{"formula": "MgScNO", "sg": "Pmma", "xc": "HSE06", "theoretical lowest direct band-gap energy E_dir [eV]": 3.355, "orientationally averaged effective hole mass (harmonic average) [m_0]": 0.557, "arithmetic mean of the Voigt and Reuss shear moduli [GPa]": 68.55, "VRH Young's modulus [GPa]": 178.2, "polycrystalline Poisson's ratio ν (Hill average)": 0.300, "polycrystalline longitudinal elastic wave velocity v_l [km s⁻¹]": 8.463}
{"formula": "BiNSr2Zn", "sg": "P2_1/m, No. 11", "xc": "optB88-vdW", "remark": "doubtful: the gap is so narrow that the bands may be crossed or inverted", "theoretical lowest direct band-gap energy E_dir [eV]": 0.109}
{"formula": "Bi2CaO6", "sg": "P-31m, No. 162", "case": "+0.5% biaxial strain parallel to (0001)", "xc": "DSH", "theoretical lowest direct band-gap energy E_dir [eV]": 4.164}
{"formula": "Fe2GaV", "sg": "Fm-3m", "case": "-0.75% biaxial strain in the (001) plane", "xc": "MN15-L", "theoretical lowest direct band-gap energy E_dir [eV]": 0.465}
{"formula": "BaIn2O4", "sg": "I4_1/amd, No. 141", "case": "constrained to the BaAu2O4 lattice", "measured": "unstrained BaIn2O4 (monoclinic, P21/c): band gap 2.8 eV (powder, diffuse reflectance)", "xc": "HISS+SOC", "theoretical lowest direct band-gap energy E_dir [eV]": 4.167}
{"formula": "CdNaP", "sg": "P4/nmm, No. 129", "xc": "LC-ωPBE", "theoretical lowest direct band-gap energy E_dir [eV]": 5.592}
{"formula": "Al3GaN4", "sg": "P-4m2, No. 115", "case": "(100) in-plane biaxial strain of +2%, no out-of-plane cell relaxation", "measured": "Al0.75Ga0.25N (alloy, wurtzite, P63mc): band gap 5.25 eV (film, 300 K, deep-UV photoluminescence)", "xc": "ωB97X", "theoretical lowest direct band-gap energy E_dir [eV]": 9.465}
{"formula": "CdInAlSe4", "sg": "I-4", "case": "on the lattice of MgInAlSe4", "xc": "r2SCAN+D3(BJ)-ATM", "theoretical lowest direct band-gap energy E_dir [eV]": 1.954}
{"formula": "1T-HfS2", "sg": "P-3m1", "case": "at 1 GPa", "xc": "DD-PBE0", "theoretical lowest direct band-gap energy E_dir [eV]": 2.483}
{"formula": "Mg4CdZnO6", "sg": "P-3m1", "case": "-1.6% uniaxial strain along [0001]", "xc": "M06-HF", "theoretical lowest direct band-gap energy E_dir [eV]": 11.79}
{"formula": "Al3As2InPSb", "sg": "Pm, No. 6", "case": "constrained to the InGa3As2SbP lattice", "xc": "HSE06", "theoretical lowest direct band-gap energy E_dir [eV]": 1.235}
{"formula": "PbS2Sn", "sg": "Amm2, No. 38", "xc": "r2SCAN+rVV10", "theoretical lowest direct band-gap energy E_dir [eV]": 1.131}
{"formula": "BaLa4O10SrZn2", "sg": "I422, No. 97", "xc": "HSE06", "theoretical lowest direct band-gap energy E_dir [eV]": 4.986}
{"formula": "MgSe4Tl2", "sg": "R-3m, No. 166", "xc": "HSE06+D3(BJ)", "theoretical lowest direct band-gap energy E_dir [eV]": 0.681}
{"formula": "Ba6S5Te", "sg": "C2/m", "xc": "evGW@r2SCAN", "theoretical lowest direct band-gap energy E_dir [eV]": 3.750}
{"formula": "Al2GeN4Zn", "sg": "I-42m, No. 121", "xc": "BLYP+U", "theoretical lowest direct band-gap energy E_dir [eV]": 3.233}